We ran PET-MAD-S 1.6 (machine-learned potential) on Cu₂Au₃ (space group P3̄m1, #164) and found that its volume is 16.5 Å³ per atom.
As measured, UOs2 (Fd-3m) has a volume of 17.68 Å³/atom (diffraction). When UOs2 (space group P63/mmc) is calculated with MACE-MPA-0 (machine-learned potential), the volume is 17.7 Å³ per atom.
When PdPtCo₂ (space group P4/mmm, #123) is calculated with SevenNet-l3i5 (machine-learned potential), the volume is 13.5 Å³ per atom.
When Cd₂MgSTe₂ (space group Cm, #8) is calculated with r²SCAN+D3(BJ)-ATM, the volume is 30.6 Å³ per atom.
We ran r²SCAN on Bi₃SnCs₃ (space group P1, #1) and found that its volume is 48.4 Å³ per atom.
When Pb₆Pt₂SrBa (space group Amm2, #38) is calculated with PET-OMat-S (machine-learned potential), the volume is 30.6 Å³ per atom.
We ran PBEsol on Ta₂ZrSi₂ (space group P4/mbm, #127) and found that its volume is 16.2 Å³ per atom.
When Ta₂BSe₂ (space group R3̄m, #166) is calculated with rVV10, the volume is 18.4 Å³ per atom.
We ran r²SCAN on Pt₈Ge (space group I4/mmm, #139) and found that its volume is 15.2 Å³ per atom.
We ran PBEsol on AlCu₂Rh₂NbTi₂ (space group Pmm2, #25) and found that its volume is 14.3 Å³ per atom.
When GaCaLiF₆ (space group P312, #149) is calculated with PET-MAD-S 1.6+D3(BJ) (machine-learned potential), the volume is 11.9 Å³ per atom.
We ran PET-OMAD-S+D3(BJ) (machine-learned potential) on Al₄AuAg₃S₂Te₆ (space group P1, #1) and found that its volume is 25.7 Å³ per atom.
When Al₄AuSc₅ (space group P4/mmm, #123) is calculated with PET-OMAD-S (machine-learned potential), the volume is 18.8 Å³ per atom.
We ran PBEsol on PrNaO₂ (space group I4₁/amd, #141) and found that its volume is 14.8 Å³ per atom.
When Ga₂Au₃Ba (space group P6/mmm, #191) is calculated with PET-OMat-S (machine-learned potential), the volume is 22.5 Å³ per atom.
Experimentally, Y (P63/mmc) has a volume of 33.01 Å³/atom (diffraction). When hexagonal close-packed yttrium is calculated with HSE06, the volume is 33.7 Å³ per atom.